Calculated properties

Experimentally, undoped BaZr0.5Sn0.5O3 (alloy, Pm-3m) has a band gap of 4.2 eV (UV-vis diffuse reflectance at room temperature). DFT (PBEsol) predicts that neutral Zr on the Ba site (Zr<sub>Ba</sub>) in Ba<sub>2</sub>ZrSnO<sub>6</sub> (No. 225) (supercell size: 40 atoms) has a calculated maximum gap around the Fermi energy of 3.318 eV and a calculated HOMO-LUMO energy gap ΔE<sub>HL</sub> of 0.000 eV.
B3LYP gives PbSi4Ge5 (I-4) a calculated maximum gap around the Fermi energy of 1.482 eV and a calculated HOMO-LUMO energy gap ΔE<sub>HL</sub> of 1.482 eV.
rVV10 gives a neutral vacant S site (Va<sub>S</sub>) (site 1 of 2) in Ge<sub>4</sub>S<sub>2</sub>SeTe (No. 6) (supercell size: 32 atoms) a calculated maximum gap around the Fermi energy of 0.382 eV and a calculated HOMO-LUMO energy gap ΔE<sub>HL</sub> of 0.382 eV.
hybrid DFT (HSE06) gives YBi<sub>2</sub>O<sub>4</sub>Br (No. 123) a calculated maximum gap around the Fermi energy of 2.222 eV and a calculated HOMO-LUMO energy gap ΔE<sub>HL</sub> of 2.222 eV.